Task: estimate the r²SCAN result for Mn substituting for V (site 3 of 3) in Ti4V3C3N4 (R3m) (11.1% Mn) (remark: doubtful: the cells may be in different spin or electronic states, so their differences needn't come from the stated change).
Answer: mean density of states in a window of roughly ±0.4 eV centred on EF 0.391 states/eV per atom, spin polarization P close to the Fermi level 10.62 % and total spin magnetic moment of the cell 5.717 μ_B

Q: What does mTASK give for a sheet of Pt3SeS5 (Cm) (2 layers) (remark: doubtful)?
A: The mh* (harmonic average over directions) is 0.792 m0.

Experimentally, TiTe2 (P-3m1) has a volume of 26.76 Å³/atom (diffraction).
Q: What does rev-vdW-DF2 give for 1T-titanium ditelluride?
A: The V/N is 26.5 Å^3/atom.

Q: What does r2SCAN+rVV10 give for Ni2RuW (#119)?
A: The V/N is 12.5 Å^3/atom.

Q: What does r2SCAN+SOC give for a neutral vacant Mo site (Va_Mo) (site 3 of 5) in Mo11W (#71) (24-atom host supercell)?
A: The mean density of states in a window of roughly ±0.4 eV centred on EF is 0.639 states/eV per atom.

Task: estimate the r²SCAN result for a P dopant on a Te site (P_Te) (next to 1 Al) in AlLaTe2 (#6) (site fraction 1/12).
Answer: substitutional energy 0.86 eV

Q: What does r²SCAN give for Te substituting for Se (next to 3 Ag, 1 Bi and 2 Sb) in Ag2BiSbSe4 (Imma) (1 in 16)?
A: The lattice constant a is 8.242 Å, the b-axis lattice constant is 8.272 Å, the length of lattice vector c is 11.60 Å, the average distance from the impurity site to the 6 nearest atoms is 2.988 Å and the volume change per atom is 1.215 %.

Task: estimate the r²SCAN result for Si7C5 (#6).
Answer: mean density of states in a window of roughly ±0.4 eV centred on EF 0.148 states/eV per atom

Q: What does PBEsol give for FeGa3N4 (#215) (remark: not the ground state)?
A: The V/N is 11.4 Å^3/atom.

Task: estimate the r²SCAN result for a neutral vacant H site (Va_H) in CsHSe (#160) (36-atom supercell, referenced to the pure elements).
Answer: E_form 1.23 eV

Q: What does r2SCAN+D4 give for ordered Cs0.5Rb0.5SrSb (#99)?
A: The mh* (harmonic average over directions) is 0.849 m0 and the RbSrSb–CsSrSb mixing energy (P4/nmm endmembers as reference) is 2.474 meV atom⁻¹.

Q: What does r2SCAN+SOC give for a neutral vacant Pt site (Va_Pt) (site 1 of 4) in In2ZnPt9 (#123) (24-atom host supercell)?
A: The mean density of states in a window of roughly ±0.4 eV centred on EF is 0.735 states/eV per atom.

Q: What does HSE06 give for a Ga dopant on a Ni site (Ga_Ni) in NiNa2O2 (#36) (site fraction 1/6)?
A: The theoretical max. energy gap near EF is 1.783 eV, the theoretical gap between the highest occupied and lowest unoccupied levels is 0.278 eV, the total spin magnetic moment of the cell is 1 μ_B and the largest on-site spin moment is 0.550 μ_B.

Q: What does HSE06 give for the (11-20) face of In2AuNi (#164) (6.2-Å-thick slab) (remark: doubtful)?
A: The electron work function is 4.23 eV.

Q: What does optB88-vdW give for Nb substituting for Mo in W2MoTe6 (P-6m2) (1 in 4) (remark: doubtful: it includes the strain energy of another functional's geometry)?
A: The substitutional energy is -0.50 eV.

Q: What does PBEsol give for the (101) face of Cu2BeI4 (#121) (21.0-Å-thick slab)?
A: The IP is 5.19 eV.

Q: What does r²SCAN give for Mn substituting for Ta (site 1 of 4) in Ta8Nb2C5 (P-1) (1 in 16)?
A: The lattice constant a is 3.106 Å, the b-axis lattice constant is 7.309 Å, the length of lattice vector c is 9.587 Å, the average distance from the impurity site to the 3 nearest atoms is 2.158 Å and the volume change per atom is -0.811 %.

Q: What does PBEsol give for ordered Zr4Zn0.5Cd1.5O (#1)?
A: The V/N is 18.4 Å^3/atom.

Q: What does r²SCAN give for CoMoTi2 (#123)?
A: The mean density of states in a window of roughly ±0.4 eV centred on EF is 0.817 states/eV per atom, the spin polarization P close to the Fermi level is 1.80 % and the largest on-site spin moment is 1.046 μ_B.

Task: estimate the GAM result for a Sn dopant on a Zr site (Sn_Zr) (next to 2 N and 2 O) in Zr8N3O2 (#12) (site fraction 1/16).
Answer: mean density of states in a window of roughly ±0.4 eV centred on EF 0.472 states/eV per atom

Task: estimate the HSE06 result for a Ga dopant on a Cd site (Ga_Cd) in ZnCdMgS3 (#8) (doped with 25% gallium).
Answer: theoretical max. energy gap near EF 2.553 eV and theoretical gap between the highest occupied and lowest unoccupied levels 0.000 eV

Task: estimate the PBEsol result for the (110) surface of V2Ru2Ga (Cmcm) (5.9 Å film).
Answer: mean density of states in a window of roughly ±0.2 eV centred on EF 0.883 states/eV per atom

Q: What does HSE06 give for GaAgMgCa (#216)?
A: The mean density of states in a window of roughly ±0.2 eV centred on EF is 0.403 states/eV per atom and the mean Fermi velocity ⟨vF⟩ is 8.284 10⁵ m/s.

Task: estimate the PBEsol result for a Sr dopant on an Y site (Sr_Y) (15-fold site) in Sn3Y5 (#193) (site fraction 1/20).
Answer: substitutional energy 0.69 eV